## Ta2O5 [Cmmm], +3.6% shear strain between [001] and [100]
HSE06 results
theoretical band gap: 3.7 eV
measured: unstrained Ta2O5 (phase not stated): band gap 4.2 eV (300 K)

## Ga1 Mn1 Pd2 [#225], at 5 GPa
r2SCAN results
theoretical band gap: 0.0 eV

## C5H12Cl2N2Pd [#19]
HSE06 results
theoretical band gap: 3.9 eV

## Ir1 Nb1 O6 Pb2 [#225]
HSE06 results
theoretical band gap: 2.1 eV

## Al2 Mg2 Se5 [#164], +4.5% shear strain between [1-100] and [0001]
HSE06+D3 results
theoretical band gap: 2.2 eV

## C14H14N4Se6 [#2]
HSE06+D3(BJ) results
theoretical band gap: 0.0 eV

## ZnH2 (zinc hydride) [#60]
HSE06 results
theoretical band gap: 2.1 eV

## O10 P3 Sn2 [#8], on the lattice of Pb2P3O10
vdW-DF-C09 results
theoretical band gap: 0.0 eV

## Bi1 Co1 La4 Sb1 [#38], +1.5% uniaxial strain along [100]
HSE06 results
theoretical band gap: 0.0 eV

## TiAgAl3 [P3m1]
PBEsol results
theoretical band gap: 0.0 eV

## rock-salt tin(II) telluride [#225]
HSE06 results
theoretical band gap: 0.3 eV
measured: band gap 0.3 eV (NaCl type)

## Mg4IrPtAl2 [P-6m2], +2% biaxial strain in the (0001) plane
r2SCAN+rVV10 results
theoretical band gap: 0.0 eV

## CrHfF6 [I4/mmm], spins ferromagnetic
HSEsol results
theoretical band gap: 3.7 eV

## Cd1 Hg1 S1 Te1 [#160], +2% biaxial strain in the (0001) plane, other dimensions held
r2SCAN+SOC results
theoretical band gap: 0.0 eV

## Cd1 Ga1 In1 O4 [#160], on the lattice of InGaZnO4
r2SCAN results
theoretical band gap: 1.6 eV

## BaCaTi2O6 [Pmm2]
PBE0+SOC results
theoretical band gap: 4.5 eV

## Al1 Ga1 Se2 [#8], on the lattice of AlGaTe2
HSE06+D3 results
theoretical band gap: 1.0 eV

## TeO2 (tellurium dioxide) [#15], +1.5% shear strain between [100] and [010]
r2SCAN+rVV10 results
theoretical band gap: 3.0 eV
measured: unstrained TeO2 (amorphous): optical gap 3.44 eV

## Ag5 S4 Sb1 [#12], +1% uniaxial strain along [100]
SOGGA results
theoretical band gap: 0.0 eV
measured: unstrained Ag5 S4 Sb1 (stephanite, Cmc21): band gap 1.62 eV (powder, diffuse reflectance spectroscopy)

## Mn1 Mo5 [#65]
r2SCAN+rVV10 results
remark: not the ground state
theoretical band gap: 0.0 eV

## Al2 Au3 Ca2 Pd1 [#156]
vdW-DF3-opt2 results
theoretical band gap: 0.0 eV

## RuFe2ZnC [P4/mmm], at 10 GPa
LDA+SOC results
theoretical band gap: 0.0 eV

## Ti3Ru5Al4 [Pmm2]
BEEF-vdW results
theoretical band gap: 0.0 eV

## CO2 (carbon dioxide) [#136]
GLLB-SC results
theoretical band gap: 11.3 eV

## Cd2SnO4 (cadmium orthostannate) [#55]
r2SCAN+rVV10 results
theoretical band gap: 1.0 eV

## As2 Se5 Sn2 [#164], P-3m1 order with 29% unlike pairs
LDA results
theoretical band gap: 0.1 eV

## In3GaTa4O16 [C2], on the lattice of In3GaV4O16
MS2 results
theoretical band gap: 4.3 eV

## Cd1 Mn3 Se2 Te2 [#160]
PBEsol+DMFT results
remark: not the ground state
theoretical band gap: 1.0 eV

## Ag2 Pd5 Te1 [#107], +1.2% uniaxial strain along [001]
PBEsol results
theoretical band gap: 0.0 eV

## Al1 As2 In1 [#156], on the lattice of GaAlAs2
GW (G0W0@r2SCAN) results
theoretical band gap: 1.5 eV

## Al3 Ni1 Sc2 [#166]
WC results
theoretical band gap: 0.0 eV

## VCo3 [P63/mmc], +3% biaxial strain in the (0001) plane
HISS results
theoretical band gap: 0.0 eV